Simulation summary

Crystal  Symmetry  System  observed  Functional  Remark  Result
(001)-oriented SnAg5Mg2 surface  P4/mmm  sites: 1  -  RPA, on RPBE's structures  -  H2O adsorption energy E_ads calculated within the random-phase approximation (RPA) -0.73 eV; NH3 adsorption energy E_ads calculated within the random-phase approximation (RPA) -0.99 eV; RPA adsorption energy of H2O relative to that of NH3 0.25 eV
cubic SnBaO3  Pm-3m  -  band gap 3.1 eV (perovskite)  DD-RSH-CAM with spin-orbit coupling  -  theoretical VBM–CBM gap 3.70 eV
(311)-oriented columbite-type Nb2CdO6 surface  -  -  -  r²SCAN  perhaps lowered by a distortion  specific surface energy 0.96 J/m²
Ti4La4BaO15  P3c1  -  -  r²SCAN  -  net magnetization 0.00 μB/atom
LaNiC2  Amm2  -  -  r²SCAN  -  ρ 6.61 g/cc; E_hull (compound itself excluded from the hull) -33 meV/atom; cohesive energy of the solid 6.30 eV atom⁻¹; electronic density of states at the Fermi level N(E_F) 0.51 per eV per atom
trirutile Cr2TeO6  -  neutral V_O defect, O-rich  -  r2SCAN+U  -  ΔE_f 3.71 eV
SiTeS  C2/m  -  -  a fit to the RPA's screening (on r2SCAN's bands)  -  inverse screening length 1.12 Å⁻¹
(113)-oriented Al11ZnTi4 surface  P4mm  -  -  r²SCAN  -  specific surface energy 1.61 J/m²
Bi8Cu3Y4  P-4m2  -  -  r2SCAN+rVV10  -  E_f -0.54 eV atom⁻¹
L12 Fe3Ga  Pm-3m  (111) surface, slab: large  -  r²SCAN  -  E_ads(O) from r2SCAN -0.62 eV
HfNa2Cl6  R-3  -  -  HSE06+D3  -  net magnetization 0.00 μB/atom
ZnNiSc  Cmcm  -  -  r2SCAN+rVV10  -  net magnetization 0.00 μB/atom
avicennite (Tl2O3)  -  -  band gap 1.4 eV (degenerate n-type)  r2SCAN+rVV10  -  theoretical VBM–CBM gap 0.00 eV
MnCo2Ga3  P4/mmm  no spin  -  r²SCAN  -  ρ 9.04 g/cc; cohesive energy of the solid 3.52 eV atom⁻¹; electronic density of states at the Fermi level N(E_F) 1.045 per eV per atom
InAg6Sb  Pmm2  -  -  GGA-PBEsol  -  modulus of elasticity in shear 29 GPa; Young's modulus of elasticity 80 GPa
SnCdCu2TeSe3  Cm  elements: metals  -  r²SCAN  -  lowest formation energy of an A_B + B_A antisite defect pair 0.17 eV
(10-11)-oriented CrVGeC surface  P-3m1  -  -  r²SCAN  -  specific surface energy 1.91 J/m²
GaZn2AgS4  I-42m  -  -  DD-RSH-CAM with spin-orbit coupling  -  theoretical VBM–CBM gap 3.34 eV
(111)-oriented SnSi26C27 surface  F-43m  -  -  r²SCAN  may be polar  specific surface energy 3.75 J/m²
double perovskite TaAlSr2O6  Fm-3m  -  -  r²SCAN  -  ρ 6.74 g/cc; E_hull (compound itself excluded from the hull) -55 meV/atom; cohesive energy of the solid 6.59 eV atom⁻¹
AlZnPt2  P4/mmm  -  -  r²SCAN  -  E_f -0.86 eV atom⁻¹
Bi16Ti15SiO56  P-1  -  -  r²SCAN  -  net magnetization 0.00 μB/atom
(131)-oriented orthorhombic Ni3As2O8 surface  -  -  -  r2SCAN+U+rVV10  -  ionization potential (IP) 6.93 eV
Ti2S  Pnnm  compare: elements  volume 14.72 Å³/atom (diffraction)  RPBE  -  RPBE equilibrium volume 15.07 A^3/atom; formation energy computed using the RPBE functional -0.998 eV atom⁻¹
Bi5HgSr8  I-4  -  -  r2SCAN+rVV10  -  E_f -1.03 eV atom⁻¹
SbAsO4  P21/m  -  -  r2SCAN+rVV10  -  bulk modulus 38 GPa
Ta4Ba5O15  P-3m1  -  optical gap 3.97 eV (hexagonal layered perovskite, powder, 298 K, UV-vis diffuse reflectance)  HSE  -  theoretical VBM–CBM gap 4.55 eV
Ga2Ru  Fddd  -  -  r²SCAN  -  ρ 9.51 g/cc; E_hull (compound itself excluded from the hull) -66 meV/atom; cohesive energy of the solid 4.43 eV atom⁻¹
HfTi3N4  Cmmm  -  -  r2SCAN+rVV10  -  elongation of the equilibrium morphology 1.02; particle flatness (Wulff model) 1; average surface energy γ_avg of the Wulff particle 1.813 J/m²; formation energy of a 5 nm nanoparticle -1.835 eV atom⁻¹; sphericity of the Wulff shape 0.81
TbPt2Sn  P63/mmc  -  -  r²SCAN  -  elongation of the equilibrium morphology 1; particle flatness (Wulff model) 1.08; fractional area of the dominant set of symmetry-equivalent faces on the Wulff polyhedron 39 %; average surface energy γ_avg of the Wulff particle 1.31 J/m²; formation energy of a 5 nm nanoparticle -0.890 eV atom⁻¹; sphericity of the Wulff shape 0.97
Au3Ni  P4/mmm  -  -  r²SCAN  -  E_f 0.06 eV atom⁻¹
(131)-oriented Zr3In2Te6 surface  C2/m  -  -  r2SCAN+rVV10  -  vacuum work function 4.08 eV